DFT results

La2ZrScBiSb (Imm2) / HSE06 / computed band gap: 0.00 eV
CaNi₂O₅ (100) (Pmmn), 5.4 Å thick / r2SCAN+rVV10 / electron affinity χ: 4.24 eV
Ti₅MoCu₂ (100) (I4/mmm), 4.4 Å thick / PBEsol / mean density of states in a window of roughly ±0.2 eV centred on E_F: 1.441 states/eV per atom
Mo₆PtAl (P4̄m2) / r2SCAN / mean density of states in a window of roughly ±0.4 eV centred on E_F: 0.726 states/eV per atom
Na2TcI6 (R-3), sheet, 1 layer / r2SCAN+rVV10 / mean density of states in a window of roughly ±0.2 eV centred on E_F: 1.513 states/eV per atom
RhPdGa (I4mm), neutral Pd-on-Ga antisite, 27-atom cell / HSE06 / mean density of states in a window of roughly ±0.4 eV centred on E_F: 0.484 states/eV per atom
CdPd₃O₄ (Pm3̄n), neutral palladium monovacancy, 32 atoms per supercell, pure elements as reference / r2SCAN / ΔE_f: 1.33 eV
Mg₂Nb₂O₇ (C2/m) / HSE06 / computed band gap: 5.13 eV
SrMg₆Zn₄ (P6̄m2), neutral magnesium self-interstitial, 33-atom supercell / rev-vdW-DF2 / mean density of states in a window of roughly ±0.4 eV centred on E_F: 0.372 states/eV per atom
Ti₆IrCo (100) (I4/mmm), 4.3 Å thick / r2SCAN / mean density of states in a window of roughly ±0.2 eV centred on E_F: 1.011 states/eV per atom / near-E_F spin polarization: 0.47 % / largest on-site spin moment: 1.308 Bohr magnetons
TaSe₂ (P6̄m2), 2D sheet, 1-layer-thick film / rVV10 / mean density of states in a window of roughly ±0.2 eV centred on E_F: 0.860 states/eV per atom
Rb (001) (I4/mmm), 21.3 Å thick / HSE06 / computed band gap: 0.00 eV; vs measured: bulk Rb (Im-3m): band gap = 0 eV (a metal, no gap)
Mn₂Fe₂Co (I4/mmm), vanadium substituting for manganese, site fraction 1/10 / r2SCAN (remark: doubtful) / substitution energy: -2.48 eV
ScIr2In (Fm-3m), neutral Sc-on-In antisite, 32-atom cell / r2SCAN / average outward displacement of the defect's nearest neighbors: -0.044 Å / largest host-atom relaxation distance: 0.044 Å
Pt₃Ni₂Al (010) (Cmmm), 17.4 Å thick / PBEsol / work function: 5.24 eV
TiVGe (101) (P4/nmm), 9.5 Å thick / HSE06 / computed band gap: 0.00 eV
CaCoSb2 (P4/nmm), (101) surface, 7.8 Å film / PET-OMat-S (machine-learned potential) / surface formation energy: 0.48 J m⁻²
V₃WRh₈ (C2/m) / r2SCAN+SOC / mean density of states in a window of roughly ±0.4 eV centred on E_F: 1.006 states/eV per atom
post-titanite CaGe₂O₅, carbon substituting for oxygen (site 3 of 4), site fraction 1/20 / optB86b-vdW (remark: doubtful: it includes the strain energy of another functional's geometry) / substitution energy: 7.03 eV
Rh₃In₄ (0001) (R3̄m), 14.5 Å thick / r2SCAN+SOC / computed band gap: 0.00 eV
Co₂Ni (100) (I4/mmm), 4.9 Å thick / PBEsol / mean density of states in a window of roughly ±0.2 eV centred on E_F: 1.065 states/eV per atom / near-E_F spin polarization: -66.24 % / largest on-site spin moment: 1.859 Bohr magnetons
ordered Zr₀.₅Ti₀.₅Te₂ (P2/m), tin substituting for titanium, site fraction 1/4 / r2SCAN+SOC / mean density of states in a window of roughly ±0.4 eV centred on E_F: 0.347 states/eV per atom
UAuCu₄ (F4̄3m), zinc substituting for copper, 6.25% Zn doping / LDA (remark: not the ground state) / mean density of states in a window of roughly ±0.4 eV centred on E_F: 1.443 states/eV per atom / near-E_F spin polarization: 72.79 % / total magnetic moment per cell: 5.235 Bohr magnetons / largest on-site spin moment: 1.371 Bohr magnetons
TiSn2S2Te4 (C2/m) / LDA / mean density of states in a window of roughly ±0.4 eV centred on E_F: 0.426 states/eV per atom